Calculated properties

r2SCAN meta-GGA gives Sr2Ru3O10H [Cm] a largest local moment of 1.32 μ_B, a net magnetization of 0.18 T and an energy of the lowest non-ferromagnetic order relative to the ferromagnetic state of -110 meV per magnetic atom. PBEsol+DMFT at 600 K with a fixed double counting, paramagnetic predicts that Ni3V2Si [R-3m] (double counting: fixed, kelvin: 600) has a DMFT gap in the paramagnetic phase of 0.0 eV, a mass enhancement m*/m from DFT+DMFT of 1.8, a coefficient of the T-linear electronic heat capacity per formula unit in DMFT of 41.2 mJ/(mol K²), a largest long-lived local moment along one axis in paramagnetic DMFT of 1.0 μ_B and a max. local √⟨m_z²⟩ (DMFT) of 2.14 μ_B. r2SCAN+U predicts that Cr3LiO8 [C2/m] has a volume per atom of 11.7 Å3/atom. r2SCAN meta-GGA gives Ba2IBrF2 [P4mm] a density of 5.17 g/cm3, an energy relative to competing phases of 7 meV per atom and an atomization energy per atom of 4.72 eV per atom. r2SCAN meta-GGA predicts that WNbCr2O8 [C2] has a volume per atom of 10.7 Å3/atom. r2SCAN meta-GGA predicts that CsICl2 [Pa-3] has a B0 of 8 GPa. r2SCAN meta-GGA gives GdMgBC2 [C2/m] a density of 5.12 g/cm3 and an atomization energy per atom of 5.76 eV per atom. r2SCAN meta-GGA gives Bi5ScPr3 [P63/mcm] (remark: 4f moments left out) a net spin moment of 0.00 μB per atom. r2SCAN+rVV10 predicts that ZnNa2SiS4 [I-4] has a formation energy of -1.12 eV per atom. r2SCAN meta-GGA predicts that Ti2H [Pn-3m] has a formation energy of -0.23 eV per atom. GGA-PBE predicts that V2Ta7O9 [C2] has a largest local moment of 0.87 μ_B, a net magnetization of 0.00 T, a Fermi-level spin polarization magnitude of 0.0 % and an energy of the lowest non-ferromagnetic order relative to the ferromagnetic state of -10 meV per magnetic atom. r2SCAN meta-GGA gives Tl2PdEu [Cmcm] a formation energy of -0.50 eV per atom. r2SCAN meta-GGA predicts that AuTlS2 [C2/c] has a net spin moment of 0.00 μB per atom. r2SCAN meta-GGA predicts that FeWC [Pnma] has a shear modulus G of 135.9 GPa and a Young's modulus E of 353 GPa. r2SCAN+U+rVV10 gives RhO2H [Cmc21] (no spin) a formation energy of -0.99 eV per atom. HSE06 hybrid DFT predicts that Sc2BaOF6 [P4/mbm] has a calculated energy gap of 5.68 eV. r2SCAN meta-GGA predicts that YMg2NbO6 [R3] has a calculated energy gap of 4.28 eV. r2SCAN meta-GGA predicts that ThCeAsP [I41md] (remark: the magnetic order is undecided) has a net spin moment of 0.13 μB per atom. r2SCAN meta-GGA gives CrGdCaO4 [Aem2] a largest local moment of 6.82 μ_B, a net magnetization of 0.00 T and an energy of the lowest non-ferromagnetic order relative to the ferromagnetic state of -52 meV per magnetic atom. r2SCAN meta-GGA predicts that CoFeO2(OH)2 [P-1] has a calculated energy gap of 0.70 eV. GGA-PBE predicts that Na3BS3 [Cc] has a shear modulus G of 8.4 GPa and a Young's modulus E of 21 GPa. r2SCAN meta-GGA gives Mo6CaSe2S6 [R-3] a formation energy of -0.95 eV per atom. r2SCAN+U predicts that FeB2O4 [I-4] has a volume per atom of 8.5 Å3/atom. HSE06 hybrid DFT gives Ti3MgLi2O8 [R-3m] a calculated energy gap of 4.13 eV. r2SCAN meta-GGA predicts that Mn3TeS2 [Cmcm] has a volume per atom of 19.6 Å3/atom. r2SCAN meta-GGA predicts that Mg3BN3 [P-6m2] has a formation energy of -1.03 eV per atom. r2SCAN meta-GGA gives Li2CuBr4 [C2/m] a volume per atom of 23.1 Å3/atom. r2SCAN meta-GGA gives Ni4ScCe [F-43m] a formation energy of -0.38 eV per atom. When FeKSe2 (C2/c) is measured, the ordered moment is 3 μB (powder, for Fe, neutron diffraction). r2SCAN+rVV10 predicts that FeKSe2 [C2/c] has a largest local moment of 3.31 μ_B, a net magnetization of 0.00 T and an energy of the lowest non-ferromagnetic order relative to the ferromagnetic state of -489 meV per magnetic atom. Experiment gives FeBr2 (CdI2 type, P-3m1) a density of 4.64 g/cm³. r2SCAN+U+rVV10 gives FeBr2 [Pnma] a density of 4.75 g/cm3 and an energy relative to competing phases of 20 meV per atom. In experiments on Sn3Fe5 (B8_2, P63/mmc), the ordered moment is 2.1 μB (for Fe, 77 K). GGA-PBE predicts that Sn3Fe5 [Cmcm] has a largest local moment of 2.49 μ_B, a net magnetization of 1.05 T, a Fermi-level spin polarization magnitude of 27 % and an energy of the lowest non-ferromagnetic order relative to the ferromagnetic state of 64 meV per magnetic atom. r2SCAN+U predicts that FeRbSiO4 [P63] has a net spin moment of 0.00 μB per atom.